Calculated properties

According to GGA-PBEsol, orthorhombic ordered Ba0.5Ca0.5TiO3 [Pmm2] (-2.4% equibiaxial strain in (100)) has an energy difference ΔE with respect to the unstrained lattice of 11.99 meV atom⁻¹ and a mean in-plane normal stress in the tension-positive convention of -7.291 GPa.
According to DFT-LDA, CdO [Fm-3m] has an electronic density of states near the Fermi level (within about 0.2 eV) of 0.218 states/eV per atom and a mean Fermi speed of 2.323 10⁵ m/s.
According to MACE-MPA-0 (machine-learned potential), orthorhombic Co2NiAgAl4 [Pmm2] has a lowest q = 0 optical phonon frequency ν_opt (minus sign if imaginary) of 51.38 1/cm.
At the BEEF-vdW level, tetragonal BaSc4Ga5 [P4/mmm] (remark: doubtful) shows an electronic density of states near the Fermi level (within about 0.2 eV) of 0.588 states/eV per atom.
According to HSE06+BSE, tetragonal NaAlSe2 [I-42d] (-1.6% uniaxial strain parallel to [110]) has a n at 589 nm including e–h interaction of 2.441.
According to PET-OMat-S (machine-learned potential), orthorhombic Ta3Pd [Cmmm] (at p = 8 GPa) has a G_Hill of 68.08 GPa, a VRH Young's modulus of 185.4 GPa, a Poisson's ratio (Voigt–Reuss–Hill average) of 0.362, an isotropic aggregate VP of 4.419 km s⁻¹, a shear sound speed (polycrystalline) of 2.055 km s⁻¹ and an elastic Debye temperature θD of 269.5 K.
At the PBEsol+DMFT level, PtFeNi4 [Pmmm] shows a calculated E_gap of 0.00 eV.
According to GGA-PBEsol, tetragonal MoRh2Al3 [P4/mmm] has a calculated E_gap of 0.00 eV.
According to CHGNet 0.3.0 (machine-learned potential), rhombohedral LiCo2IO6 [R3] (+0.75% equibiaxial strain in (10-10)) (remark: doubtful: the cells may differ in a second way, such as a distortion that only some of them made, so their differences needn't come from the stated change) has an energy difference ΔE with respect to the unstrained lattice of -13.70 meV atom⁻¹ and a mean in-plane normal stress in the tension-positive convention of -2.234 GPa.
At the optB88-vdW level, rhombohedral RuCo2Ni2Si10 [R3m] (at p = 3 GPa) shows a calculated E_gap of 0.00 eV.
At the AM05 level, hexagonal Hf6ZnBi2 [P-62m] (remark: doubtful: it includes the strain energy of another functional's geometry) shows a ΔHf of -0.22 eV/atom.
According to GGA-PBEsol, orthorhombic ordered CoNiSn0.5Si0.5 [Pmc2_1] has an electronic density of states near the Fermi level (within about 0.4 eV) of 0.979 states/eV per atom and a highest spin magnetic moment among all atomic sites of 0.064 μB.
According to MACE-MPA-0 (machine-learned potential), hexagonal VSn2 [P6_422] has a mean atomic volume of 19.9 Å^3/atom. When VSn2 (Fddd) is measured, the volume is 20.24 Å³/atom (diffraction).
At the MS1 level, tetragonal SiS2 [I-42d] (at 3 GPa) shows a conduction-band effective mass of 0.48 m_0.
At the HISS level, monoclinic Zr2Nb2C3 [C2/m] shows a calculated E_gap of 0.00 eV.
At the r2SCAN meta-GGA level, tetragonal Cs2CdTiO4 [I-4] shows a single-crystal elastic constant C33 of 44.80 GPa, a single-crystal elastic constant C44 of 13.08 GPa, a Poisson's ratio (Voigt–Reuss–Hill average) of 0.375, an isotropic aggregate VP of 3.625 km s⁻¹, a shear sound speed (polycrystalline) of 1.619 km s⁻¹ and an elastic Debye temperature θD of 199.2 K.